{"formula": "tetragonal Zn2CdSTe2", "sg": "I-4m2, No. 119", "case": "uniaxial strain ∥ [001]: +3%, transverse dimensions constant", "xc": "HSE06", "lowest q = 0 optical phonon frequency ν_opt (minus sign if imaginary) [1/cm]": 43.47}
{"formula": "Ta2VN3", "sg": "P-62c", "xc": "PBEsol", "E_form [eV atom⁻¹]": -1.3}
{"formula": "trigonal MoNaCsCl6", "sg": "P312, No. 149", "xc": "r2SCAN+rVV10", "maximum site-projected spin moment [Bohr magnetons]": 1.514}
{"formula": "orthorhombic ZnCdSSe", "sg": "Pmn2_1, No. 31", "xc": "PBEsol", "remark": "doubtful", "static relative permittivity": 10}
{"formula": "tetragonal In4PAs2Sb", "sg": "P-42m, No. 111", "xc": "SCAN", "remark": "doubtful: it includes the strain energy of another functional's geometry", "E_form [eV atom⁻¹]": -0.3}
{"formula": "TiS", "sg": "P63/mmc", "xc": "HSE03", "near-Fermi-level density of states (DOS, window half-width ≈ 0.4 eV) [states/eV per atom]": 0.408}
{"formula": "rhombohedral IGZO", "sg": "R3m, No. 160", "xc": "PET-OMAD-S+D3(BJ) (machine-learned potential)", "volume per atom [Å³/atom]": 12}
{"formula": "hexagonal Ga2Ag3Sr", "sg": "P6/mmm, No. 191", "xc": "optB86b-vdW", "calculated energy gap [eV]": 0.0}
{"formula": "double perovskite Ba2ScNbO6", "sg": "Fm-3m", "case": "at 4 GPa", "xc": "HSE06+BSE", "ground-state direct-exciton binding energy [eV]": 0.505, "index of refraction at 589 nm (excitons included)": 2.332}
{"formula": "NiCu3", "sg": "Pm-3m", "xc": "SCAN+rVV10", "E_form [eV atom⁻¹]": 0.0}
{"formula": "monoclinic Hg2Cd4Se2TeS3", "sg": "C2, No. 5", "xc": "Stillinger-Weber (force field)", "B_0 [GPa]": 56}
{"formula": "cubic AlRbCs2F6", "sg": "Fm-3m, No. 225", "xc": "DD-r2SCANH", "calculated E_g^dir [eV]": 12.45}
{"formula": "rhombohedral Sr2SCl2", "sg": "R-3m, No. 166", "xc": "HSE06+D3", "calculated energy gap [eV]": 4.9}
{"formula": "tetragonal AlScN2", "sg": "P4/mmm, No. 123", "case": "under 8 GPa", "xc": "PBEsol on HSE06 bands + spin-orbit coupling", "direction-averaged μ_e at room temperature [cm²/Vs]": 512.5, "electron mobility (⊥ c, 300 K) [cm²/Vs]": 730.2, "μ_n (∥ c, T = 300 K) [cm²/Vs]": 77.03, "orientation-averaged mobility of holes at room temperature [cm²/Vs]": 306.6, "μ_h (⊥ c, 300 K) [cm²/Vs]": 396.8, "mobility of holes in the c direction at room temperature [cm²/Vs]": 126.1}
{"formula": "rhombohedral Bi3SbSe2Te4", "sg": "R3m, No. 160", "case": "-1.5% uniaxial strain parallel to [1-100]", "xc": "rVV10", "volume per atom [Å³/atom]": 33}
{"formula": "rhombohedral cadmium titanate", "sg": "R3c, No. 161", "case": "same cell size and shape as MgTiO3", "experiment": "unstrained CdTiO3 (Pnma): band gap = 2.8 eV (powder, diffuse reflectance)", "xc": "SCAN0", "calculated E_g^dir [eV]": 5.162}